Simulation summary

Li₂MnCoAs₂ [P4̄m2, No. 115], biaxial ε∥ = +2.4%, (001) plane
functional: MACE-MPA-0 (machine-learned potential)
volume per atom: 16 Å³ per atom

zinc-blende ZnSe [F-43m]
functional: DFT-PBE
volume per atom: 24 Å³ per atom
expt.: volume = 22.55 Å³/atom (diffraction)

TaNb₂CN₂ [Immm, No. 71]
functional: DFT-PBEsol
volume per atom: 11 Å³ per atom

α-LiAlO₂ [R3̄m, No. 166], biaxial ε∥ = +1%, (0001) plane
functional: rigid-ion Morse (force field)
volume per atom: 8 Å³ per atom
expt.: unstrained LiAlO2 (P41212): volume = 10.52 Å³/atom (diffraction)

Zn₂SSe [P3m1, No. 156]
functional: LDA (VWN)
calculated lowest direct band-gap energy E_dir: 1.154 eV

Mg₂C₂O₃Te₃ [C2, No. 5]
functional: DFT-PBE
average distance from the Te site to its first coordination shell: 2.200 Å

Hf₃Se₄Te₂ [C2/m, No. 12], pressurized to 1.5 GPa
functional: hybrid DFT (HSE06)
calculated lowest direct band-gap energy E_dir: 1.494 eV

TiZrCN [P4/mmm, No. 123]
functional: DFT (r2SCAN)
lowest zone-center optical phonon frequency (negative if imaginary): 227.9 cm⁻¹

SnSi₃Ge₄ [I4̄2m, No. 121]
functional: SevenNet-0 (machine-learned potential)
remark: without LO-TO splitting
maximum zone-center phonon frequency (no LO-TO splitting): 335 cm⁻¹

akimotoite (MgSiO3) [R-3]
functional: DFT-PBE
remark: doubtful
orientationally averaged effective hole mass (harmonic average): 2.316 m_e

Li4PH [I41/a]
functional: DFT-PBEsol
remark: without LO-TO splitting
maximum zone-center phonon frequency (no LO-TO splitting): 918 cm⁻¹

Nb₂O₅ [Cmcm, No. 63]
functional: rev-vdW-DF2
volume per atom: 14 Å³ per atom
expt.: Nb2O5 (C2/c): volume = 11.91 Å³/atom (diffraction)

BaS [P6₃/mmc, No. 194], wurtzite starting geometry
functional: RPBE
calculated lowest direct band-gap energy E_dir: 2.775 eV
expt.: BaS (NaCl type, Fm-3m): smallest direct gap = 3.94 eV (single crystal, 2 K, direct gap at X point)

L12 FeNi₃, +1.5% strain along [111], no Poisson relaxation
functional: DFT-PBE
magnetic moment: 1.2 Bohr magnetons per atom
expt.: unstrained Fe0.25Ni0.75 (Pm-3m): saturation moment per atom = 1.22 μB (single crystal, 300 K, atomically ordered, volume magnetization)

C15 TaV2 [Fd-3m], -1% uniaxial strain along [001]
functional: DFT (r2SCAN)
remark: without LO-TO splitting
maximum zone-center phonon frequency (no LO-TO splitting): 359 cm⁻¹

NbOsO4 [Cmmm], +2% uniaxial strain along [100], other dimensions held
functional: BLYP
calculated band gap Eg: 0.0 eV

SnSSe [Cc], +0.8% uniaxial strain along [010]
functional: PBE0
calculated band gap Eg: 3.2 eV
expt.: SnSSe (alloy, P-3m1): band gap = 1.59 eV (nanostructure, diffuse reflectance)

Ga₂AlAs₃ [Imm2, No. 44], biaxial ε∥ = -2%, (001) plane
functional: GFN1-xTB (tight binding)
lowest zone-center optical phonon frequency (negative if imaginary): 57.06 cm⁻¹

1T-PdTe₂, uniaxially strained by +1% along [11̄00]
functional: DFT-PBEsol
volume per atom: 24 Å³ per atom
expt.: unstrained PdTe2 (P-3m1): volume = 23.90 Å³/atom (113 K, diffraction)

Ca₂VN₃ [C2/c, No. 15], pressurized to 4 GPa
functional: DFT-PBEsol
remark: without LO-TO splitting
maximum zone-center phonon frequency (no LO-TO splitting): 959 cm⁻¹

PbO [Pmn2₁, No. 31], using the SnO cell parameters
functional: optB86b-vdW
calculated lowest direct band-gap energy E_dir: 1.698 eV
expt.: unstrained PbO (P4/nmm): smallest direct gap = 2.84 eV (300 K, optical absorption)

SnSi4Ge5 [Cm], +2.4% biaxial strain in the (010) plane
functional: GFN1-xTB (tight binding)
total energy per atom referenced to zero strain: 11.59 meV atom⁻¹
average in-plane normal stress (+ tensile, − compressive): 3.157 GPa

Ba₃SrTi₂O₈ [Amm2, No. 38]
functional: DFT (r2SCAN)
ρ: 5.747 g/cc
mean nearest-neighbour distance: 2.181 Å
a: 5.631 Å
b: 5.631 Å
lattice constant c: 13.18 Å
⟨dNN⟩ (Ti site, 6-fold coordination): 1.988 Å

Bi₃Fe₂CoO₉ [C2/m, No. 12]
functional: PBE+U
a: 17.69 Å
b: 7.945 Å
lattice constant c: 5.624 Å
lattice parameter β (conventional cell): 107.5 degrees